First-principles data

Calculations on a two-dimensional crystal of NbW2S6 (ε_biax = -2% in plane) with PBEsol yield a WF of 5.78 eV.

Experimentally, HfSiO4 (hafnon, I41/amd) at ambient pressure has a density of 6.97 g/cm³ (calculated from X-ray cell, synthetic). With r²SCAN, we obtain for tetragonal HfSiO4 (I4_1md, no. 109) (pressurized to 10 GPa) a cell parameter a of 6.281 Å, a length of lattice vector c of 5.922 Å, a ρ of 7.693 g/cc, a mean nearest-neighbour (NN) spacing of 1.786 Å, a minimum first-shell distance around Si of 1.711 Å and a first-shell Si bond distance (max.) of 1.929 Å.

With PBEsol, we obtain for Ga3SbN4 (Amm2) a mean density of states in a window of roughly ±0.2 eV centred on EF of 0.229 states/eV per atom.

In the lab, TiRu (Pm-3m) at ambient pressure shows a volume of 14.42 Å³/atom (diffraction). With PBE, we obtain for B2 TiRu (pressurized to 1.5 GPa) an atomic volume of 14.5 Å³/atom.

With PBEsol, we obtain for GaTaN2O (C2/m) (remark: doubtful) an electron band mass of 0.51 m_e.

Calculations on cubic Li2InPb (Fm-3m, no. 225) with PBEsol (remark: doubtful) yield a mean density of states in a window of roughly ±0.2 eV centred on EF of 0.336 states/eV per atom and an average band velocity magnitude at EF of 11.59 10⁵ m/s.

With MACE-MPA-0 (machine-learned potential), we obtain for orthorhombic MgPtTiO4 (Imma, no. 74) a min. optical phonon freq. at Γ (imag. as negative) of -174.0 cm⁻¹.

Calculations on cubic Ti3SiC4 (P-43m, no. 215) with SCAN (remark: doubtful: it includes the strain energy of another functional's geometry) yield a formation enthalpy of -0.20 eV/atom.

Calculations on In2AlP2As (Imm2) (-3% uniaxial strain along [010]) with MACE-MPA-0 (machine-learned potential) yield an atomic volume of 25.1 Å³/atom.

With PET-OMAD-S (machine-learned potential), we obtain for InH2Cl (P6/mmm) an atomic volume of 14.9 Å³/atom.

Calculations on IrCo3 (Cmmm) (-3% biaxial strain in the (001) plane) with SevenNet-l3i5 (machine-learned potential) yield an atomic volume of 11.2 Å³/atom.

In experiments on Al0.5In0.5N (alloy, wurtzite, P63mc), the optical gap is 2.56 eV (film, sputtered on sapphire, degenerate n-type 10^20-10^21 cm-3, Burstein-Moss shifted). Calculations on InAlN2 (P3m1) (-1% uniaxial strain along [0001]) with GW (G0W0 from PBE) yield a calculated energy gap of 2.00 eV.

With PBE, we obtain for trigonal ordered Mg0.5Cd0.5Te (P3m1, no. 156) (applied [1-100]–[0001] shear of +4.5%) a mh* (harmonic average over directions) of 0.290 m_e, an E_strain of 2.353 meV atom⁻¹ and a tangential stress of 0.471 GPa.

With PBE, we obtain for orthorhombic Pb2ZrTiO6 (Pmm2, no. 25) ((100) in-plane biaxial strain of -0.75%) an E_strain of 0.978 meV atom⁻¹ and a ⟨σ∥⟩ (tension positive) of -1.281 GPa.

Calculations on monoclinic ordered Ge0.2Si0.8C (Cm, no. 8) ((100) in-plane biaxial strain of +1.5%) with r²SCAN yield a first-shell Ge bond distance (max.) of 1.971 Å and a strain perpendicular to the (100) plane of -0.975 %.

When Cu (Fm-3m) is measured, the shear modulus is 48.3 GPa (293 K, 99.9% purity), the Young's modulus is 130 GPa (fcc, 298 K), the C11 is 168.4 GPa (fcc) and the C12 is 121 GPa (fcc, single crystal). With WC, we obtain for fcc Cu a mean density of states in a window of roughly ±0.2 eV centred on EF of 0.298 states/eV per atom, an average band velocity magnitude at EF of 10.97 10⁵ m/s, a Hill-averaged shear modulus GH of 56.52 GPa, a Hill-averaged Young's modulus of 152.0 GPa, a C11 of 201.7 GPa and a C12 of 143.7 GPa.